Calculated properties

[DFT-LDA] PbBrI (#160), 2D slab, 3L: theoretical smallest valence-to-conduction band gap at the same k-point = 2.030 eV
[HSE06@PBE] CdZnCl₄ (cadmium zinc chloride) (#12): theoretical smallest valence-to-conduction band gap at the same k-point = 5.168 eV
[DFT (PBEsol)] AlSc₂N₃ (aluminum scandium nitride) (#139): theoretical smallest valence-to-conduction band gap at the same k-point = 0.303 eV
[DFT-LDA] CdSb-type ZnSb (remark: doubtful: the gap is so narrow that the bands may be crossed or inverted): theoretical smallest valence-to-conduction band gap at the same k-point = 0.455 eV
[HSE06@PBE] HgZnS₂ (mercury zinc sulfide) (#160), (112̄0) surface plane, 7.9-Å-thick slab: theoretical smallest valence-to-conduction band gap at the same k-point = 2.342 eV
[HSE06 hybrid DFT] antifluorite Li2S (Fm-3m), (110) surface, 4.0 Å film: theoretical smallest valence-to-conduction band gap at the same k-point = 4.395 eV
[HSE06@PBE] BaSeS₃ (#11): theoretical smallest valence-to-conduction band gap at the same k-point = 1.817 eV
[HSE06@PBE] RbLaO2 (R-3m): theoretical smallest valence-to-conduction band gap at the same k-point = 5.052 eV
[PBE+D2] rhombohedral MoS₂: theoretical smallest valence-to-conduction band gap at the same k-point = 1.772 eV
[HSE06 hybrid DFT] WMo₂S₆ (tungsten molybdenum sulfide) (#8), 2D slab, 2L: theoretical smallest valence-to-conduction band gap at the same k-point = 1.715 eV
[DFT-LDA] monoclinic ZrO₂ (#14): theoretical smallest valence-to-conduction band gap at the same k-point = 3.493 eV; vs experiment: smallest direct gap 5.3 eV (monoclinic, electron energy loss spectroscopy)
[DFT (PBEsol)] rutile (TiO₂): theoretical smallest valence-to-conduction band gap at the same k-point = 1.857 eV; vs experiment: smallest direct gap 3.2 eV (rutile)
[AM05] tetragonal HfO₂, (100) surface plane, 7.1-Å-thick slab: theoretical smallest valence-to-conduction band gap at the same k-point = 3.804 eV; vs experiment: bulk HfO2 (monoclinic, P21/c): smallest direct gap 5.61 eV (powder, 300 K, diffuse reflectance)
[PBE0@PBE] LaYO₃ (lanthanum yttrium oxide) (#11), (010) surface plane, 7.6-Å-thick slab: theoretical smallest valence-to-conduction band gap at the same k-point = 5.239 eV
[PBEsol+D3] Ga₂TeSe (#164), 2D slab, 2L: theoretical smallest valence-to-conduction band gap at the same k-point = 1.115 eV; vs experiment: GaTe0.5Se0.5 (alloy, monoclinic, C2/m): band gap 1.8 eV (nanostructure, photoluminescence)
[DFT (PBEsol)] InN (indium nitride), (112̄0) surface slab, ~7 Å thick, outermost In replaced by Sc: theoretical smallest valence-to-conduction band gap at the same k-point = 1.358 eV
[DFT (PBEsol)] monoclinic GaAlO₃, (001) surface plane, 22.2-Å-thick slab: theoretical smallest valence-to-conduction band gap at the same k-point = 1.943 eV; vs experiment: GaAlO3 (alloy, R-3c): band gap 6.45 eV (film, XPS energy-loss onset)
[LAK] wurtzite BP (P63mc), (11-20) surface, 4.8 Å film: theoretical smallest valence-to-conduction band gap at the same k-point = 1.088 eV; vs experiment: BP (F-43m): smallest direct gap 4.25 eV (film, photo- and electroreflectance)
[HSE06+D3(BJ)-ATM] LiLaTiO₄ (lithium lanthanum titanium oxide) (#129), (100) surface plane, 7.5-Å-thick slab: theoretical smallest valence-to-conduction band gap at the same k-point = 4.545 eV
[DFT (PBE)] Y3AlN4 (R-3m), (11-20) surface, 8.3 Å film: theoretical smallest valence-to-conduction band gap at the same k-point = 0.545 eV
[HSE06@PBE] beta-TaNO (#14), (001) surface plane, 5.1-Å-thick slab: theoretical smallest valence-to-conduction band gap at the same k-point = 3.107 eV; vs experiment: bulk TaNO (P21/c): smallest direct gap 2.67 eV (powder, optical)
[DFT (PBE)] Zr2N2S (P63/mmc), (11-20) surface, 7.1 Å film: theoretical smallest valence-to-conduction band gap at the same k-point = 1.662 eV
[HSE06@PBE] SrTe₂ (strontium telluride) (#205), (001) surface plane, 4.0-Å-thick slab: theoretical smallest valence-to-conduction band gap at the same k-point = 2.249 eV
[HSE06 hybrid DFT] CuGaO₂ (copper gallium oxide) (#33), (100) surface plane, 13.3-Å-thick slab: theoretical smallest valence-to-conduction band gap at the same k-point = 1.171 eV; vs experiment: CuGaO2 (Pna21): optical gap 1.47 eV (at an unstated temperature, by diffuse reflectance, on a powder)